First-principles data

Task: estimate the GW (G0W0@PBE) result for InP ((001)-plane biaxial strain: -4.5%).
Answer: calculated band gap 1.00 eV
In experiments on unstrained InP (cubic, F-43m), the band gap is 1.34 eV (293 K).

Task: estimate the PBEsol result for Hf2Ti5IrSi8 (Pm).
Answer: calculated band gap 0.00 eV

Q: What does HSE06 give for SiO2 (C2/c) (+0.8% biaxial strain in the (010) plane)?
A: The calculated band gap is 7.27 eV.
Measurements on unstrained SiO2 (phase not stated) find a band gap of 9.0 eV (300 K).

Task: estimate the HSE06@PBE result for Bi2WO6 (Aea2, no. 41).
Answer: calculated band gap 3.38 eV

Task: estimate the PBE result for Pb2CdSn3Te6 (P4/mmm) (-1% uniaxial strain along [110]).
Answer: calculated band gap 0.00 eV

Task: estimate the PBE result for NaNbO3 (R3m, no. 160) ((11-20)-plane biaxial strain: +1.2%).
Answer: calculated band gap 2.45 eV
When unstrained NaNbO3 (Pbcm) is measured, the band gap is 3.48 eV.

Q: What does r2SCAN give for Pd3Cu3Sn2 (R-3m, no. 166) (at p = 8 GPa)?
A: The calculated band gap is 0.00 eV.

Q: What does WC give for T2-MgAl2C2 ((11-20)-plane biaxial strain: -1.6%)?
A: The calculated band gap is 1.59 eV.

Q: What does WC give for ordered Cd0.5Zn0.5Se (R3m, no. 160)?
A: The calculated band gap is 0.60 eV.
Experiment gives Cd0.5Zn0.5Se (alloy, F-43m) a band gap of 2.1 eV (experimental value quoted from Adachi's 2009 compilation).

Q: What does PBE give for LaYSc2O6 (P4/mmm, no. 123) (in the LaYGa2O6 lattice)?
A: The calculated band gap is 2.46 eV.

Q: What does optB86b-vdW give for rutile TiO2 (P42/mnm) (-1.5% biaxial strain in the (100) plane)?
A: The calculated band gap is 1.89 eV.
In the lab, unstrained TiO2 (rutile, P42/mnm) shows a band gap of 3.05 eV (crystalline).

Task: estimate the LDA result for Ca2TiBiO6 (Fm-3m, no. 225).
Answer: calculated band gap 0.00 eV

Task: estimate the LDA result for ZrRe2O8 (P-3m1, no. 164).
Answer: calculated band gap 0.00 eV

Q: What does PBE+D3 give for Mg5ZnO6 (C2/m, no. 12)?
A: The calculated band gap is 3.76 eV.

Q: What does PBE give for CaF2-type CoSi2 ((001)-plane biaxial strain: -1.5%)?
A: The calculated band gap is 0.00 eV.

Task: estimate the PBEsol result for Hf2WTiO8 (Pm, no. 6).
Answer: calculated band gap 0.00 eV

Q: What does PBE+D3(BJ) give for HfS2 (Pa-3, no. 205)?
A: The calculated band gap is 0.46 eV.
In experiments on HfS2 (1T octahedral layered, P-3m1), the band gap is 1.96 eV.

Task: estimate the HSEsol result for GeInSbSe4 (I-4m2, no. 119).
Answer: calculated band gap 0.00 eV

Task: estimate the HSE06 result for ordered PbS0.25Se0.5Te0.25 (C2/m, no. 12) ([010] axis strained uniaxially by -1%).
Answer: calculated band gap 0.77 eV

Q: What does r2SCAN give for MnO2 (Fd-3m)?
A: The calculated band gap is 1.55 eV.
As measured, MnO2 (phase not stated) has a band gap of 0.25 eV.

Q: What does r2SCAN give for MgSn3Zn2O6 (P4mm)?
A: The calculated band gap is 0.00 eV.

Q: What does GW (G0W0@PBE) give for Li2NiH4 (I4/mmm) (on the lattice of Li2PdH4)?
A: The calculated band gap is 1.55 eV.

Task: estimate the PW91 result for fluorite-type PbF2.
Answer: calculated band gap 4.40 eV
In the lab, it shows a band gap of 5.0 eV (cubic).

Task: estimate the PBE0@PBE result for Cd2Mg6S5Se3 (P3m1) (+1.5% biaxial strain in the (0001) plane).
Answer: calculated band gap 3.05 eV